NaCl-type SrSe: calculated and measured properties

Cohesive energy
- experiment: 776 kJ/mol, or 4.02 eV per atom (heats of formation)
- experiment: 191 kcal/mol, or 4.14 eV per atom (298 K)
- calculated, PBE: 4.19 eV/atom
- calculated, AFQMC on cohesion (with the RPA's size correction): 4.515 eV/atom
- calculated, diffusion Monte Carlo on cohesion (with LDA's fixed nodes): 4.53 eV/atom
- calculated, r2SCAN: 4.54 eV/atom
- calculated, the RPA on formation and cohesion (on r²SCAN's orbitals): 4.32 eV/atom
- calculated, r²SCAN+rVV10: 4.71 eV/atom

Volume
- experiment: 30.23 Å³/atom (diffraction)
- calculated, BLYP: 32.64 Å³/atom
- calculated, AM05: 30.15 Å³/atom
- calculated, PBE: 31.27 Å³/atom
- calculated, MS2: 30.74 Å³/atom
- calculated, PBEsol: 29.85 Å³/atom
- calculated, optB88-vdW: 30.88 Å³/atom
- calculated, revTPSS: 30.83 Å³/atom
- calculated, vdW-DF: 32.69 Å³/atom
- calculated, r2SCAN: 30.92 Å³/atom
- calculated, BEEF-vdW: 31.89 Å³/atom
- calculated, revPBE: 32.18 Å³/atom
- calculated, PBE0: 30.78 Å³/atom
- calculated, HSE06: 30.87 Å³/atom
- calculated, HSEsol: 29.85 Å³/atom

TO phonon
- experiment: 141 cm⁻¹
- calculated, PBE: 127 cm⁻¹
- calculated, revPBE+D3: 141 cm⁻¹
- calculated, PBE0: 134 cm⁻¹
- calculated, PET-OMAD, harmonic, on a structure that the potential relaxed and DFT didn't: 135 cm⁻¹
- calculated, rVV10: 133 cm⁻¹
- calculated, rev-vdW-DF2: 137 cm⁻¹
- calculated, LDA: 143 cm⁻¹
- calculated, RPBE: 117 cm⁻¹
- calculated, vdW-DF3-opt2: 138 cm⁻¹
- calculated, PBEsol: 136 cm⁻¹
- calculated, r2SCAN: 135 cm⁻¹
- calculated, MS2: 139 cm⁻¹
- calculated, OFR2: 139 cm⁻¹
- calculated, HSE06: 132 cm⁻¹

Electronic dielectric constant
- experiment: 4.8 (rock-salt)
- experiment: 4.9 (rock-salt)
- calculated, HSE06: 4.64
- calculated, PBE+D3: 5.231
- calculated, r²SCAN+rVV10: 4.73
- calculated, LDA: 5.553
- calculated, revPBE+D3: 5.18
- calculated, PBE: 5.183
- calculated, PBE0: 4.61
- calculated, r²SCAN+rVV10 with independent particles and G0W0's gap, on the r²SCAN+rVV10 structure: 4.26
- calculated, BLYP: 4.92
- calculated, PBEsol: 5.409
- calculated, r²SCAN+rVV10 with independent particles and r²SCAN+rVV10's gap, on the r²SCAN+rVV10 structure: 5
- calculated, HSEsol: 4.76
- calculated, r2SCAN: 4.69
- calculated, r²SCAN and r²SCAN+rVV10: 4.72

Bulk modulus
- experiment: 45 GPa (powder, high-pressure X-ray diffraction)
- experiment: 45.2 GPa (powder)
- experiment: 46.7 GPa (298 K, isothermal)
- experiment: 43 GPa (rock-salt)
- calculated, SevenNet-l3i5+D3(BJ) (machine-learned potential): 46.47 GPa
- calculated, revPBE: 37.7 GPa
- calculated, vdW-DF2: 39.6 GPa
- calculated, PET-OMAD, Reuss's bound at 300 K, on a structure that the potential relaxed and DFT didn't: 41.3 GPa
- calculated, HSEsol: 46.9 GPa
- calculated, PBEsol: 45.44 GPa
- calculated, HSE06+D3: 49.2 GPa
- calculated, PBE0: 44.2 GPa
- calculated, r²SCAN+rVV10: 47 GPa
- calculated, PBE: 41.26 GPa
- calculated, LDA: 50.06 GPa
- calculated, revPBE+D3: 44.4 GPa
- calculated, HSE06: 43.4 GPa
- calculated, optB88-vdW: 44.7 GPa

Band gap
- experiment: 3.81 eV (single crystal, optical spectra)
- experiment: 3.73 eV (optical gap, NaCl type, 300 K, absorption edge)
- calculated, mBJ: 3.06 eV
- calculated, GW (G₀W₀@PBE): 3.48 eV
- calculated, r²SCAN+SOC: 2.44 eV
- calculated, G₀W₀@r²SCAN, on the r²SCAN+rVV10 structure: 3.97 eV
- calculated, PBE: 2.24 eV
- calculated, LDA: 1.94 eV
- calculated, GW (G₀W₀@r²SCAN): 4.01 eV
- calculated, CAM-B3LYP, on the r²SCAN+rVV10 structure: 5.86 eV
- calculated, r2SCAN: 2.65 eV
- calculated, HSE06: 3.06 eV
- calculated, vdW-DF: 2.78 eV
- calculated, PBE0: 4.13 eV
- calculated, optB86b-vdW: 2.17 eV
- calculated, GW (G₀W₀@PBEsol): 3.48 eV